First-principles data

Measurements on Zr3AlN (Cmcm) find a = 3.369, b = 11.498, c = 8.982 Å (single crystal, single-crystal X-ray diffraction, on the paper's own axes). Calculations on Zr3AlN in Cmcm with DFT (PBE) yield an a of 3.368 Å, a unit-cell edge length b of 11.57 Å, a unit-cell parameter c of 9.010 Å, a density ρ of 5.954 g/cm3 and an average nearest-neighbor distance ⟨d_NN⟩ of 2.398 Å.
With r2SCAN meta-GGA, we obtain for Hf4Sn2SiGeO16 in P-4m2 (-0.8% strain applied along the [110] axis) an a of 6.681 Å, a unit-cell parameter c of 6.465 Å, a density ρ of 7.528 g/cm3, an average nearest-neighbor distance ⟨d_NN⟩ of 1.856 Å, a shortest Ge nearest-neighbour distance of 1.756 Å and a first-shell Ge bond distance (max.) of 1.756 Å.